Computed values

Within DFT-r2SCAN, monoclinic GeSiN2O (space group Cc) is found to have a volume per atom of 13 Å^3/atom.
rhombohedral CdAl4 (space group R-3m) (-1% uniaxial strain along [11-20]) was studied in DFT-PBEsol, where its mean density of states in a window of roughly ±0.2 eV centred on EF equals 0.425 states/eV per atom, its total energy per atom referenced to zero strain equals 0.210 meV atom⁻¹ and its uniaxial stress (tension positive) equals -0.415 GPa.
hexagonal TaSSe (space group P-6m2) was studied in DFT (LDA), where its mean density of states in a window of roughly ±0.2 eV centred on EF equals 0.795 states/eV per atom.
tetragonal Ba2ZrTe4 (space group I4/mmm) (-1.6% biaxial strain in the (001) plane) was studied in DFT-PBE (remark: doubtful), where its mean density of states in a window of roughly ±0.2 eV centred on EF equals 0.098 states/eV per atom.
Within GLLB-SC, rhombohedral CuGaPCl (space group R3m) is found to have a calculated smallest direct gap of 2.678 eV.
orthorhombic PbSi7 (space group Amm2) was studied in DFT-r2SCAN (remark: without LO-TO splitting), where its maximum zone-center phonon frequency (no LO-TO splitting) equals 493 cm^-1.
Within DFT-PBE, monoclinic MnFeNi (space group Cm) is found to have an E_f of 0.0 eV atom⁻¹.
A freestanding sheet of TaMoSe3Te (-1% biaxial strain in its plane) was studied in DFT-PBEsol, where its mean density of states in a window of roughly ±0.2 eV centred on EF equals 0.642 states/eV per atom, its total energy per atom referenced to zero strain equals 1.695 meV atom⁻¹ and its average in-plane stress (tensile positive) equals -0.749 N/m.
Within HSE06@PBE, tetragonal MgSnO2 (space group P4mm) (at 4 GPa) is found to have a calculated smallest direct gap of 2.469 eV.
trigonal ordered HfW0.5Mo1.5N3 (space group P3m1) (at 4 GPa) was studied in DFT-r2SCAN, where its calculated band gap Eg equals 0.0 eV.
LiNi3O2F6 (space group P21/c) was studied in PBE+U, where its E_f equals -1.9 eV atom⁻¹.
Within GLLB-SC, cubic ordered Mg0.5Hg0.5In2S4 (space group F-43m) is found to have a reciprocal of the direction-averaged inverse hole effective mass of 1.245 m_0.
wurtzite-derived MgGeN2 (-3% biaxial strain in the (001) plane) was studied in HSE06@PBE, where its calculated band gap Eg equals 4.5 eV. In experiments on MgGeN2 (Pna21), the band gap is 4.28 eV (film, optical transmittance).
Within vdW-DF-C09, h-BN (space group P63/mmc) (-1% uniaxial strain along [1-100]) is found to have a total energy per atom referenced to zero strain of 2.398 meV atom⁻¹ and a uniaxial stress (tension positive) of -9.019 GPa.
Within rVV10, rhombohedral GeSb2S2Te2 (space group R3m) (+3% biaxial strain in the (0001) plane) is found to have a lowest zone-center optical phonon frequency (negative if imaginary) of 33.78 cm^-1.
rhombohedral CoF3 (space group R-3c) was studied in DFT-PBE (remark: doubtful), where its total magnetic moment per atom equals 0.5 μ_B/atom.
Within DFT-r2SCAN, tetragonal ordered Cd0.2Hg0.8S (space group I-4m2) is found to have an elastic constant C44 of 22.90 GPa, a ν_VRH of 0.383, a polycrystalline longitudinal sound velocity of 3.385 km s⁻¹, a S-wave velocity of the polycrystalline material of 1.476 km s⁻¹ and an elastic-constant Debye temperature TD of 167.8 K.
SnGe7 (space group Cm) (-2% biaxial strain in the (001) plane) was studied in CHGNet 0.3.0 (machine-learned potential), where its volume per atom equals 25 Å^3/atom.
rhombohedral SnSi6C7 (space group R3m) (at 2 GPa) was studied in GFN1-xTB (tight binding), where its volume per atom equals 11 Å^3/atom.
rhombohedral ordered Ta0.75Nb0.25Co2 (space group R3m) (spins ferromagnetic) was studied in DFT-r2SCAN, where its mean density of states in a window of roughly ±0.4 eV centred on EF equals 0.994 states/eV per atom, its near-EF spin polarization equals 1.21 % and its largest on-site spin moment equals 1.474 μ_B.
rhombohedral MgAl2SnO6 (space group R32) (at 4 GPa) was studied in rigid-ion Morse (force field), where its volume per atom equals 9 Å^3/atom.
Within DFT-PBEsol, CdZn3S2Se2 (space group R3m) (-1.2% biaxial strain in the (11-20) plane) is found to have a calculated band gap Eg of 1.2 eV.
Within DFT (LDA), rhombohedral NiTe (space group R-3m) is found to have a mean density of states in a window of roughly ±0.2 eV centred on EF of 0.585 states/eV per atom and a Fermi-surface average of vF of 5.861 10⁵ m/s.
Sc4InN5 (space group I4/mmm) was studied in DFT-PBE (remark: without LO-TO splitting), where its maximum zone-center phonon frequency (no LO-TO splitting) equals 616 cm^-1.